Compound  Symmetry  System  Theory  Remark  Result  experiment
trigonal InGa₂N₂As  P3m1, no. 156  -3% biaxial (112̄0) strain at constant perpendicular cell length  PBE+SOC  -  electronic DOS in a window of about ±0.2 eV centered on the Fermi energy 0.099 states/eV per atom  -
lead selenide (PbSe)  -  2D sheet  PET-OMat-S (machine-learned potential)  without LO-TO splitting  maximum zone-center phonon frequency (no LO-TO splitting) 164 cm^-1  -
hexagonal CrNiAs  P6̄2m, no. 189  +4.5% [112̄0]/[11̄00] shear strain  CHGNet 0.3.0 (machine-learned potential)  -  E_strained − E_unstrained 1.833 meV/atom; shear stress τ 1.007 GPa  -
rutile germanium dioxide  -  -  GW (G0W0@PBE)  -  calculated bandgap 2.76 eV  band gap 4.68 eV (rutile)
monoclinic Cd₃HgZnSe₅  Cm, no. 8  Cm configuration, 67% heteroatomic pairs  Stillinger-Weber (force field)  -  energy relative to the Cm ordering with 33% unlike pairs 0.764 meV/atom  -
rhombohedral Rb₄STe  R3̄m, no. 166  -  DFT (r2SCAN)  -  mean atomic volume 45.4 A^3/atom  -
cubic HgSb₃  Pm3̄m, no. 221  -  DFT (LDA)  -  density 9.264 g/cm3; average distance from each atom to its closest neighbor 3.298 Å; cell parameter a 4.664 Å; average Sb-site bond length (12 nearest neighbors) 3.298 Å  -
In3GaSe3S  P3m1  +0.8% biaxial strain in the (0001) plane  PBE+D3(BJ)  -  mean atomic volume 27.5 A^3/atom  -
trigonal TaSnSe₄  P3̄m1, no. 164  -  DFT (r2SCAN)  -  calculated bandgap 0.00 eV  -
InGaP2  P3m1  -  DFT-PBEsol  -  bulk modulus B 73 GPa  -
tetragonal LaIrGe  I4₁md, no. 109  -  revTPSS  -  mean atomic volume 22.3 A^3/atom  -
tetragonal hafnium oxide  -  +1% [001] uniaxial strain  DFT-PBE  -  lowest ω_opt(Γ) (< 0 if imaginary) 30.90 cm^-1; ε∞ (isotropic average) 5.003  unstrained HfO2 (phase not stated): electronic permittivity 4 (refractive index squared)
rutile magnesium fluoride  -  -1.5% [100] uniaxial strain  DFT-PBEsol  without LO-TO splitting  maximum zone-center phonon frequency (no LO-TO splitting) 510 cm^-1  unstrained MgF2 (P42/mnm): highest zone-centre phonon 515 cm⁻¹ (polarized Raman scattering at room temperature)
L21 MnNi₂Si  -  -  DFT (r2SCAN)  -  net magnetization 1.06 Bohr magnetons per atom  -
SnGeTiSiO8  Imm2  -  DFT-PBEsol  without LO-TO splitting  maximum zone-center phonon frequency (no LO-TO splitting) 812 cm^-1  -
hexagonal CaCuP  P6₃/mmc, no. 194  -3% [0001] uniaxial strain  DFT-PBEsol  -  lowest ω_opt(Γ) (< 0 if imaginary) 110.1 cm^-1  -
rhombohedral InGaSe₂  R3m, no. 160  +1.2% [112̄0] uniaxial strain  PBE+D3(BJ)  -  cell parameter a 3.896 Å; lattice parameter c 24.27 Å; density 5.309 g/cm3; average distance from each atom to its closest neighbor 2.569 Å; minimum distance from Ga to its nearest neighbors 2.516 Å; longest center-to-vertex distance in the Ga coordination polyhedron 2.617 Å  -
rhombohedral InB₂P₃  R3, no. 146  -  DFT-PBE  -  mean atomic volume 16.2 A^3/atom  -
tetragonal BST50 (BaSrTi₂O₆)  P4/mmm, no. 123  +0.5% [001] uniaxial strain  r²SCAN+D3(BJ)  -  CBM effective mass 0.62 m_0  -
TiSiO4  Cmmm  -  DFT-PBE  -  formation energy -2.77 eV per atom  -
hexagonal MoSn₂  P6₂22, no. 180  -  DFT (r2SCAN)  -  mean atomic volume 19.5 A^3/atom  -
monoclinic AlScTa₂O₈  P2, no. 3  +3% [001] uniaxial strain  DFT-PBEsol  -  CBM effective mass 1.58 m_0  -
tetragonal Pd₃Ag  I4/mmm, no. 139  -  MACE-MPA-0 (machine-learned potential)  -  bulk modulus B 127 GPa  -
Sb2TeSe  P3m1  -  SevenNet-0+D3(BJ) (machine-learned potential)  -  bulk modulus B 42 GPa  -
tetragonal CuBiS₂  P4/mmm, no. 123  -  PET-OMat-S (machine-learned potential)  -  mean atomic volume 21.0 A^3/atom  CuBiS2 (Pnma): volume 21.81 Å³/atom (diffraction)
orthorhombic Cs₂SiP₂  Ibam, no. 72  -1% [010] uniaxial strain  DFT-PBEsol  -  direction-averaged hole mass mh (harmonic mean) 0.709 m_0; E_strained − E_unstrained 0.327 meV/atom; stress along the uniaxial loading direction (positive for tension) -0.322 GPa  -
double perovskite barium zinc tungstate  -  uniaxially strained by +2.4% along [110], zero transverse strain  HSE06@PBE  -  calculated smallest direct gap 4.888 eV  -
monoclinic Ga₄Al₂N₃P₃  Cm, no. 8  -1.5% biaxial strain parallel to (100)  MACE-MPA-0 (machine-learned potential)  -  E_strained − E_unstrained 2.972 meV/atom; avg. in-plane stress (+ = tension) -2.036 GPa  -
MnFe3  P4/mmm  +2% biaxial strain in the (100) plane  optB88-vdW  -  electronic DOS in a window of about ±0.2 eV centered on the Fermi energy 1.026 states/eV per atom; mean Fermi velocity ⟨vF⟩ 2.552 10⁵ m/s; DOS spin polarization near EF 38.91 %; max. atomic spin moment ms 2.268 μ_B  -
orthorhombic Ge₃Si₅  Amm2, no. 38  -  SevenNet-0 (machine-learned potential)  without LO-TO splitting  maximum zone-center phonon frequency (no LO-TO splitting) 380 cm^-1  -
rhombohedral Cd₂SnGeO₆  R3, no. 146  -1% biaxial strain parallel to (0001)  PET-MAD-S 1.6 (machine-learned potential)  -  E_strained − E_unstrained 2.822 meV/atom; avg. in-plane stress (+ = tension) -4.027 GPa  -
tetragonal Ti₂Fe₄SnC  P4/mmm, no. 123  -3.6% biaxial strain parallel to (100)  DFT-PBE  doubtful: it includes the strain energy of another functional's geometry  E_strained − E_unstrained 85.14 meV/atom  -